Computed values

Calculations on CaSnSeO6 (P312, No. 149) with PBEsol yield a static dielectric constant of 11.
Experiment gives unstrained Si (Fd-3m) a volume of 20.02 Å³/atom (298 K, diffraction). With spline MEAM (force field), we obtain for Si (C2/m) (+2% uniaxial strain along [100]) a volume of 21 Å³ per atom.
Calculations on Ba2Mg4P2SbAs (I4mm, No. 107) with PBEsol (remark: without LO-TO splitting) yield a highest zone-center phonon frequency of 372 cm⁻¹.
With LDA, we obtain for CrB4 (Pnnm, No. 58) (remark: doubtful: it includes the strain energy of another functional's geometry) a formation energy of -0.3 eV per atom.
With r²SCAN, we obtain for Ga5P2As3 (Imm2, No. 44) a formation energy of -0.5 eV per atom.
Calculations on CdSnS2 (P4/mmm, No. 123) with r²SCAN yield a volume of 22 Å³ per atom.
With r²SCAN, we obtain for K2NaH2F (Cm, No. 8) a volume of 18 Å³ per atom.
With PET-OMAD-S (machine-learned potential), we obtain for MgHfN2 (R-3m) (-1% uniaxial strain along [0001]) a volume of 11 Å³ per atom.
With r2SCAN-L, we obtain for InSb3N2As2 (P3m1, No. 156) a volume of 27 Å³ per atom.
Calculations on CsSnGaF6 (P1, No. 1) with PBEsol (remark: without LO-TO splitting) yield a highest zone-center phonon frequency of 530 cm⁻¹.
With DD-r2SCANH, we obtain for Na2CdSTe (P3m1) (+1.12% shear strain between [1-100] and [0001]) a calculated band gap of 2.8 eV.
Calculations on Rb2TeBr5Cl (I4) with SevenNet-l3i5 (machine-learned potential) yield a highest zone-centre vibration of the computed cell of 235.8 cm⁻¹ and an energy of mixing from Rb2TeBr6 and Rb2TeCl6 in the I4/m structure of 1.037 meV/atom.
As measured, unstrained HfO2 (P21/c) has a highest zone-centre phonon of 773 cm⁻¹ (Raman scattering). With PBEsol, we obtain for HfO2 (P42/nmc) (-3.6% biaxial strain in the (001) plane) (remark: without LO-TO splitting) a highest zone-center phonon frequency of 750 cm⁻¹.
Calculations on NbPt2 (Immm, No. 71) with N12 yield a density of states within about 0.4 eV of the Fermi level of 0.589 states/eV per atom.
With HSE06, we obtain for Ti3VC3N (R3m, No. 160) a density of states within about 0.2 eV of the Fermi level of 0.234 states/eV per atom.
With PET-OMAD-S (machine-learned potential), we obtain for HfTiVSi6 (Cm) (remark: doubtful: it relaxed to a cell whose proportions differ from the given one's by over 8%) a bulk modulus of 140 GPa.
With r²SCAN, we obtain for RbHS (I4/m, No. 87) (using the CsHS cell parameters) a lowest optical phonon at the zone centre (negative if imaginary) of 26.91 cm⁻¹, a mean electronic relative permittivity of 2.860, a long-wavelength refractive index (mean over directions) of 1.691 and a birefringence (extraordinary less ordinary index) of -0.023.
With PBEsol, we obtain for Mg7S3SeTe3 (R3m, No. 160) a volume of 27 Å³ per atom.
With PET-OMat-S (machine-learned potential), we obtain for BaAuGa2Si (I4mm, No. 107) a shear modulus (Hill average) of 30.48 GPa, a Young's modulus (Hill average) of 77.03 GPa, an elastic constant C11 of 80.08 GPa, an elastic constant C12 of 40.22 GPa, an elastic constant C13 of 38.87 GPa and an elastic constant C33 of 93.98 GPa.
Calculations on Mg3NbN3 (Cmcm, No. 63) with PBEsol yield a volume of 13 Å³ per atom.
Calculations on Ge3Si (P-4m2) (at 4 GPa) with PBEsol (remark: doubtful) yield a mean lattice thermal conductivity at 300 K of 42.34 W/(m K), a lattice thermal conductivity across the c axis at 300 K of 45.09 W/(m K), a lattice thermal conductivity along the c axis at 300 K of 36.83 W/(m K) and a mean lattice thermal conductivity at 300 K with a single isotope of each element of 47.66 W/(m K).
Calculations on HfNb2O7 (Pa-3, No. 205) (under an applied pressure of 4 GPa) with PET-MAD-S 1.6+D3(BJ) (machine-learned potential) yield a volume of 16 Å³ per atom.
Calculations on InAlSTe (Pm, No. 6) ((001) in-plane biaxial strain of +1%, no out-of-plane cell relaxation) with PBEsol yield a static dielectric constant of 20.
Calculations on VCr2Co6Al3 (Immm, No. 71) with PBEsol yield a net magnetic moment of 0.7 μB per atom.